rhombohedral Cu2ScInO4 (R-3m) | SevenNet-l3i5 (machine-learned potential) | volume: 13.6 Å³ per atom
rosiaite-type nickel(II) antimonate (P-31m) | DFT-PBEsol | volume: 11.3 Å³ per atom
tetragonal CuAuInAlTe4 (I-4), (110) in-plane biaxial strain of -0.8% | r2SCAN+rVV10+SOC | energy relative to the unstrained cell: 1.115 meV/atom | mean in-plane stress, positive in tension: -0.756 GPa
orthorhombic Sr9Cd4Bi9 (Pbam) | hybrid DFT (HSE06) | volume: 35.2 Å³ per atom
Ti3NbC2N2 (R-3m) | DFT (r2SCAN) | volume: 10.1 Å³ per atom
monoclinic Ca2GeTe4 (P2_1/m) | DFT (r2SCAN) | mean distance from the Ca site to its 6 nearest neighbours: 3.265 Å
RbErS2 (R-3m), +2% uniaxial strain along [1-100], other dimensions held | DFT-PBEsol | largest spin moment on one atom: 2.747 μB | energy relative to the unstrained cell: -28.05 meV/atom | uniaxial stress, positive in tension: 1.680 GPa
tetragonal CrSn2O6 (P4_2/mnm) | PBEsol+SOC | calculated band gap: 0.00 eV
monoclinic Mo5Ni (C2/m) | DFT (r2SCAN) | calculated band gap: 0.00 eV
hexagonal Mn6NiBi2 (P-62m) | LDA (VWN) (remark: not the ground state) | magnetic moment: 2.21 μB per atom
BaAuPdGe2 (I-4m2) | DFT-PBEsol | density of states within about 0.2 eV of the Fermi level: 0.571 states/eV per atom
tetragonal Y2Pd5Si2 (P4/mmm) | DFT-PBEsol | elastic constant C33: 224.6 GPa | elastic constant C44: 79.08 GPa | Poisson's ratio (Hill average): 0.314 | longitudinal speed of sound in a polycrystal: 5.203 km/s | transverse speed of sound in a polycrystal: 2.712 km/s | elastic Debye temperature: 353.7 K
monoclinic TiNi5 (C2/m) | PET-OMat-S (machine-learned potential) | elastic Debye temperature: 448.6 K
trigonal In7GaSe4S4 (P3m1) | r2SCAN+D3(BJ) | electron effective mass: 0.18 electron masses
ZnMoF6 (R-3) | AM05 | magnetic moment: 0.25 μB per atom
YMnCuAs2 (I-4m2), on the lattice of YMnCuP2 | DFT-PBEsol | magnetic moment: 0.34 μB per atom
monoclinic NbWGe2Si2 (C2/m), external pressure of 10 GPa | DFT-PBEsol | density of states within about 0.2 eV of the Fermi level: 0.247 states/eV per atom
Hf2TaTiO8 (C222) | DFT (r2SCAN) | formation energy: -3.52 eV per atom
NbPt (Pnma), on the lattice of NbCo | hybrid DFT (HSE06) | calculated band gap: 0.00 eV; vs measured: unstrained NbPt (phase not stated): band gap 0 eV (a metal, no gap)
trigonal ZrSn3S5Te3 (P3m1), external pressure of 1 GPa | HSE06+D3(BJ) | density of states within about 0.4 eV of the Fermi level: 0.151 states/eV per atom
C16H8Br2As2O2 (P21/c) | r2SCAN+rVV10 (remark: doubtful: the cells may differ in a second way, such as a distortion that only some of them made, so their differences needn't come from the stated change) | hole mass (harmonic mean over directions): 0.377 m_e
tetragonal MgLa2 (I4/mmm), external pressure of 6 GPa | DFT-PBEsol | volume: 26.7 Å³ per atom
tetragonal CrCo4Ga3 (P4/mmm), external pressure of 12 GPa | HISS | calculated band gap: 0.00 eV
trigonal RuW3C2N2 (P3m1) | OFR2 (remark: doubtful: it includes the strain energy of another functional's geometry) | formation energy: -0.07 eV per atom
triclinic C14H12Cl6Si2 (P-1), external pressure of 1 GPa | rVV10 (remark: doubtful: the cell isn't fully relaxed) | hole mass (harmonic mean over directions): 4.173 m_e
monoclinic Lu2Si2O7 (lutetium disilicate) (C2/m), external pressure of 1.5 GPa | hybrid DFT (HSE06) | calculated band gap: 6.54 eV; vs measured: Lu2Si2O7 (C2/m) at ambient pressure: optical gap 7.15 eV (10 K, exciton peak in synchrotron VUV luminescence excitation)
PdCo2B (Cmcm) | PET-OMat-S (machine-learned potential) | lowest optical phonon at the zone centre (negative if imaginary): 115.9 cm⁻¹
tetragonal ordered Hf0.5Ti0.5Pd3 (P4/mmm) | DFT (r2SCAN) | volume: 15.3 Å³ per atom
tetragonal WPt5 (P4/mmm), external pressure of 5 GPa | EAM (force field) | volume: 15.1 Å³ per atom
ScBiO2 (R-3m) | MACE-MPA-0 (machine-learned potential) | bulk modulus: 129 GPa
rhombohedral Ag2IrI6 (R-3) | DFT (LDA) | formation energy: -0.55 eV per atom
orthorhombic Rh5PtAl6 (Cmmm) | vdW-DF-C09 | formation energy: -1.05 eV per atom